Within DFT (LDA), Ca2SnGeP4 in I-4 is found to have a computed smallest direct gap of 1.356 eV.

Within DFT-r2SCAN, IrTaSi in F-43m, #216 (-4.5% uniaxial strain along [111]) is found to have a computed smallest direct gap of 1.500 eV.

Within DFT-PBEsol, ZnBaTe2O7 in Ama2, #40 (at 5 GPa) is found to have a computed smallest direct gap of 1.837 eV.

Within DFT-r2SCAN, PtHfSe3Te in P3m1, #156 is found to have a computed smallest direct gap of 0.934 eV.

Within DFT-HSE06, ScYRb2Se4 in P2/m, #10 (-1.2% uniaxial strain along [001]) is found to have a computed smallest direct gap of 2.579 eV.

Within DFT-HSE06, CuAg2PSe4 in I-4, #82 is found to have a computed smallest direct gap of 1.461 eV.

CaBa2Se3 in P-3m1, #164 (on the lattice of Ba2CaTe3) was studied in r²SCAN0, where its computed smallest direct gap equals 4.031 eV.

Tl2H2I3Br in Fmm2, #42 (+0.5% biaxial strain in the (001) plane) was studied in DFT-HSE06, where its computed smallest direct gap equals 2.955 eV.

SiGe in Cm (at 3 GPa) was studied in DFT-HSE06, where its computed smallest direct gap equals 1.511 eV.

ZnV2O6 in C2 was studied in DFT-HSE06 (remark: doubtful: a label or description may not fit the structure that was computed), where its computed smallest direct gap equals 4.195 eV. Experiment gives ZnV2O6 (C2/m) a smallest direct gap of 2.6 eV (powder, diffuse reflectance).

In2MgGeN4 in I-42m, #121 (-1% biaxial strain in the (100) plane) was studied in DFT-PBEsol, where its computed smallest direct gap equals 0.850 eV.

Within DFT-HSE06, Cu2ScLuO2Te2 in P4mm, #99 is found to have a computed smallest direct gap of 2.003 eV.

Within DFT-HSE06, HgAg2GeSe2Te2 in Fmm2, #42 (on the lattice of Ag2HgSnSe2Te2) is found to have a computed smallest direct gap of 0.211 eV.

Zn6S2TeSe3 in P1, #1 (-1.5% uniaxial strain along [001]) was studied in DD-RSH-CAM, where its computed smallest direct gap equals 2.961 eV.

PbC2O4 in C2/c was studied in M11, where its computed smallest direct gap equals 9.764 eV.

GeAs2Te4 in R-3m (-1.2% biaxial strain in the (0001) plane) was studied in GW (G0W0@r²SCAN), where its computed smallest direct gap equals 0.545 eV.

Mg3Hg2S4Se in R3m, #160 was studied in TPSSh, where its computed smallest direct gap equals 0.950 eV.

Within DD-r²SCANH, zinc-blende CdTe in F-43m (at 4 GPa) is found to have a computed smallest direct gap of 1.998 eV. Measurements on CdTe (cubic, F-43m) at ambient pressure find a band gap of 1.45 eV.

Within DFT-HSE06, YBaSe2F in P4/mmm, #123 (-1% biaxial strain in the (001) plane) is found to have a computed smallest direct gap of 2.748 eV.

TaLaCaSrO6 in Cm, #8 was studied in DFT-HSE06, where its computed smallest direct gap equals 5.394 eV.

RhAsSe in P2_13, #198 (+1.5% biaxial strain in the (111) plane) was studied in HLE17, where its computed smallest direct gap equals 1.139 eV.

Within HISS+SOC, CsRbCa2Bi2 in P4mm is found to have a computed smallest direct gap of 1.305 eV.

Mg2NBr in R3m, #160 was studied in evGW0@PBEsol, where its computed smallest direct gap equals 3.164 eV.

Au2KCs3AsP in Pm, #6 (+1% biaxial strain in the (001) plane) was studied in DD-r²SCANH, where its computed smallest direct gap equals 1.892 eV.

Within evGW0@r²SCAN, Ga2TeS in P-3m1, #164 (+2.25% shear strain between [1-100] and [0001]) is found to have a computed smallest direct gap of 1.850 eV.

Within Hartree-Fock, scandium niobate (ScNbO4) in Pnc2, #30 is found to have a computed smallest direct gap of 13.69 eV. When ScNbO4 (monoclinic wolframite-type, P2/c) is measured, the band gap is 4.8 eV (powder, UV-vis diffuse reflectance).

Within SCAN0, Zn5Hg3S5Se3 in P3m1, #156 (-2.4% biaxial strain in the (0001) plane) is found to have a computed smallest direct gap of 1.210 eV.

AlGa3AsP3 in Pm, #6 was studied in HISS, where its computed smallest direct gap equals 2.395 eV.

HfBaSb2O8 in C2/m, #12 (on the lattice of BaHfAs2O8) was studied in r²SCAN+D3(BJ)-ATM, where its computed smallest direct gap equals 2.990 eV.

Within LAK, strontium carbide-I (-4.5% biaxial strain in the (001) plane, other dimensions held) is found to have a computed smallest direct gap of 2.662 eV.

GaAuTi in F-43m, #216 (-1.2% biaxial strain in the (001) plane) was studied in DFT-r2SCAN, where its computed smallest direct gap equals 1.052 eV.

Within rSCAN, aluminium sulfide (Al2S3) in I4_1md, #109 is found to have a computed smallest direct gap of 3.666 eV. In experiments on Al2S3 (P61), the band gap is 4.1 eV.